Computed values

crystal  symmetry  system  method  result  observed
β-quartz SiO2  -  -  SevenNet-l3i5 (machine-learned potential)  volume 14.0 Å³ per atom  volume 13.23 Å³/atom (diffraction)
V2WMoS8  Pmm2  +1.5% biaxial strain in the (010) plane  PBE+D3(BJ)  longest distance from Mo to its first shell of neighbours 2.399 Å; strain normal to the (010) plane -0.736 %  -
ZrNb  No. 11  -  GGA-PBEsol  density 7.778 g/cm³; mean distance to the nearest neighbour 2.825 Å; lattice constant a 3.021 Å; lattice constant b 4.602 Å; lattice constant c 5.773 Å; β of the conventional cell 101.6 °  -
Y2Se3  -  free-standing 2D crystal, at the lattice parameters of Bi2Se3  HSE06@PBE  ionization potential 7.18 eV  -